DFT results

Within r2SCAN, InPd2Lu2 (P4/mbm) is found to have a D_calc of 10.82 g/cm3, a signed distance to the hull of all other phases (positive above) of -14 meV/atom, a cohesive energy of 4.76 eV/atom and a DOS at the Fermi level of 0.45 per eV per atom.
Within r2SCAN+rVV10, InZn3LiS5 (P1) is found to have a K0 of 63 GPa.
Cu2AgAsTe4 (I-42m) was studied in r2SCAN, where its volume equals 28.0 Å³/atom.
Within RPBE, the (001) surface plane of Pt2Ge (I4/mmm) is found to have an E_ads(C) from RPBE of 2.62 eV, a DFT-RPBE CH3 adsorption energy of 0.34 eV and an energy of adsorption of C minus that of CH3 using the Hammer–Hansen–Nørskov revised PBE (RPBE) functional of 2.28 eV.
Within r2SCAN+rVV10, the (001) surface plane of BiLaOSe2 (P4/nmm) is found to have a semilocal electron affinity χ = E_vac − EC of 4.81 eV and a semi-local DFT ionization potential (IP) of 5.69 eV.
Within HSE06, ScZn2AgO4 (P-3m1) is found to have a calculated direct gap Eg^dir of 3.17 eV, a calculated E_gap with SO coupling of 2.77 eV, a D_calc of 5.59 g/cm3 and a signed distance to the hull of all other phases (positive above) of 5 meV/atom.
Within the study of a defect (r2SCAN, against HSE06's band edges, with one trapped carrier's self-interaction removed), an Al atom occupying a Ge lattice site (AlGe) in Ga2ZnGeN4 (Pmn2_1) is found to have a defect formation energy for a midgap Fermi level, minimized over the allowed atomic chemical potentials of 0.99 eV.
Within HSE06+D3, InSb3Te6 (P2_1/m) is found to have a net magnetic moment μ of 0.00 μB per atom.
Within r2SCAN+rVV10, the (111) surface plane of AlSbO4 (Pna2_1) (remark: may be polar) is found to have a γ_surf of 2.04 J m⁻².
Al2GaN3 (P6_1) was studied in r2SCAN, where its ΔHf equals -1.30 eV/atom.
Co6O7 (C2/m) was studied in r2SCAN+U+rVV10, where its largest atomic magnetic moment equals 2.67 μ_B and its net magnetization equals 0.00 T.
CdHgTeSe (I2_12_12_1) was studied in r2SCAN+rVV10, where its D_calc equals 6.84 g/cm3, its signed distance to the hull of all other phases (positive above) equals 46 meV/atom and its cohesive energy equals 2.22 eV/atom.
Ga2AgHf7 (P4/mmm) was studied in r2SCAN, where its D_calc equals 12.68 g/cm3, its signed distance to the hull of all other phases (positive above) equals 106 meV/atom, its cohesive energy equals 5.56 eV/atom and its DOS at the Fermi level equals 0.71 per eV per atom.
Within PBEsol, In5Rh6Ta (Cmmm) is found to have a net magnetic moment μ of 0.00 μB per atom.
The (0001) surface plane of WO3 (P-3) (on: cation) was studied in r2SCAN, where its E_ads (H2O, metal/metalloid ion site) equals -0.96 eV, its E_ads (NH3, metal/metalloid ion site) equals -1.26 eV and its relative energy of adsorption ΔEad(H2O) − ΔEad(NH3) at a surface metal or metalloid ion equals 0.31 eV.
Within HSE06, CaV2O4 (I41/amd) is found to have a volume of 12.0 Å³/atom. Measurements on CaV2O4 (Pnma) find a volume of 10.54 Å³/atom (diffraction).
Within r2SCAN, Sn3MoTi5 (P6_3/mcm) is found to have a D_calc of 7.05 g/cm3, a signed distance to the hull of all other phases (positive above) of 76 meV/atom, a cohesive energy of 4.62 eV/atom and a DOS at the Fermi level of 0.70 per eV per atom.
Within r2SCAN+rVV10, MgCuAgSiTe3Se (Pc) is found to have a volume of 27.5 Å³/atom.
Within DD-r2SCANH with spin-orbit coupling, ordered OsGa0.5Al1.5 (C2) is found to have a calculated energy gap of 0.76 eV.
Ta3S2 (Aem2) was studied in r2SCAN, where its net magnetic moment μ equals 0.00 μB per atom.
InBrCl2 (Fddd) was studied in r2SCAN+rVV10, where its net magnetic moment μ equals 0.00 μB per atom.
H in an interstitial position (H_{i}) in weberite-type Ca2Sb2O7 was studied in derived from HSE06, and from the study of a defect (r2SCAN, against HSE06's band edges, with one trapped carrier's self-interaction removed), and from the study of a defect (r2SCAN, against HSE06's band edges), where its formation energy of H⁺ with the Fermi level at the H donor level equals 1.72 eV.
ScCuO3 (Pnma) was studied in r2SCAN, where its FM stabilisation energy against the most favourable competing order equals -199 meV per magnetic atom.
Within the study of a defect (r2SCAN, against HSE06's band edges, with one trapped carrier's self-interaction removed), Cl in an interstitial position (Cl_{i}) in BaSi6ON8 (Imm2) is found to have a defect formation energy for a midgap Fermi level, minimized over the allowed atomic chemical potentials of 4.95 eV and an E_f(Cl_i) at EF = E_VBM + Eg/2 with μ_Cl at its elemental value of 1.91 eV.
BiBeSrH (P6_3mc) was studied in r2SCAN, where its volume equals 20.8 Å³/atom.
VTlO3 (Pbcm) was studied in r2SCAN, where its ΔHf equals -2.10 eV/atom.
The (20-21) surface of 6H-BaTcO3 (P63/mmc) was studied in r2SCAN (remark: may be polar), where its γ_surf equals 1.35 J m⁻².
Within r2SCAN, the (001) surface plane of Ti2Rb2O5 (C2/m) is found to have a γ_surf of 0.34 J m⁻².
Zn2HgMgTe4 (I-4) was studied in r2SCAN+rVV10, where its shear modulus of elasticity equals 18 GPa and its tensile modulus equals 48 GPa.
TiNa2O3 (Cmc2_1) was studied in r2SCAN, where its ΔHf equals -2.63 eV/atom. As measured, TiNa2O3 (phase not stated) has a formation enthalpy of -1551.6 kJ/mol (298.15 K).
Within r2SCAN, a neutral missing N atom (VN) in Zr9Li17N17 (R3m) (N-rich chemical potentials) is found to have an E_f of 3.66 eV.
Within r2SCAN, Ag2NaSbO4 (P4_122) is found to have a K0 of 81 GPa.